* Lu2OSeF2 (R-3m), under biaxial strain of +1% in the (11-20) plane: PBEsol static k value 16.3
* CaPb4Se5 (I4/m): r2SCAN static k value 96.2
* ordered Cd0.5Mg0.5S (Pmn2_1): r²SCAN+D3(BJ)-ATM static k value 7.4
* ordered ZnSiP0.5As1.5 (C2), +3% (001) biaxial strain, out-of-plane dimension fixed: r2SCAN static k value 13.1
* K2LaYO4 (P2/m), +1.12% shear, axes [010] and [001]: r²SCAN+D3(BJ) static k value 15.5
* NaLiH4O2BrI (Pm), pressure: 2 GPa: r2SCAN static k value 9.4
* PbTiF6 (Fm-3m), +3% strain along [001], no Poisson relaxation: r2SCAN static k value 19.4
* Sr4PBiO (I4mm): PBEsol (remark: doubtful) static k value 25.6
* Be4Si3CN8 (C2), -1.2% uniaxial deformation along [001]: PBEsol static k value 8.8
* Li2TlGaTe4 (I-4): r2SCAN static k value 11.6
* CuAgGa2Br8 (C2): r2SCAN static k value 5.3
* CsKPb2O3 (C2): r2SCAN static k value 9.6
* double perovskite strontium aluminum tantalate (Fm-3m), under biaxial strain of +3% in the (110) plane: r2SCAN static k value 33.0 [measured: unstrained Sr2AlTaO6 (Fm-3m): static permittivity 12]
* ordered CdS0.8Se0.2 (R3m): PBEsol (remark: doubtful) static k value 10.3
* ordered Mg0.2Cd0.8S0.4Se0.6 (R3m): r2SCAN static k value 9.0
* CsGaPH (P3m1): r2SCAN static k value 10.3
* SrPtTeO6 (P312), under biaxial strain of -4.5% in the (0001) plane: r2SCAN static k value 8.3
* LaGaOSeS (P2_1/m): PBEsol static k value 22.8
* delafossite YCuO2 (R-3m), +1% uniaxial strain along [11-20]: r²SCAN+D3(BJ) static k value 10.3
* LiLa2AuO2Se2 (P-4m2): LDA (remark: doubtful) static k value 20.2
* tellurium dioxide (TeO2) (Fdd2): r2SCAN static k value 17.2 [measured: TeO2 (paratellurite, P41212): static permittivity 23.44 (single crystal, 300 K)]
* NaAg2InCl6 (R3), under biaxial strain of -3% in the (0001) plane: r2SCAN static k value 7.6
* BaHfAs2O8 (C2/m), pressure: 8 GPa: r2SCAN static k value 13.7
* SrHfN2 (P4/nmm), using the BaHfN2 cell parameters: r2SCAN static k value 39.7
* MgGaAlSeS2Te (P1): r2SCAN static k value 8.3
* CsYSe2 (R-3m): PBEsol static k value 12.9
* CsScS2 (P6_3/mmc), pressure: 6 GPa: r²SCAN+D3(BJ)-ATM static k value 11.8
* ordered TiPdGe0.5Si0.5 (R3m), under biaxial strain of -1.2% in the (0001) plane: PBEsol (remark: doubtful) static k value 25.5
* Tl6AsPO8 (P3): r2SCAN static k value 12.5
* magnesium indium telluride (MgIn2Te4) (P-42m): PBEsol (remark: doubtful) static k value 12.6
* Ca4SeSF4 (C2/m): r2SCAN static k value 9.0
* α-cristobalite germanium oxide, +2.25% uniaxial deformation along [100]: r2SCAN static k value 5.3 [measured: unstrained GeO2 (P42/mnm): static permittivity 14.5 (single crystal, in the basal plane, infrared reflectance)]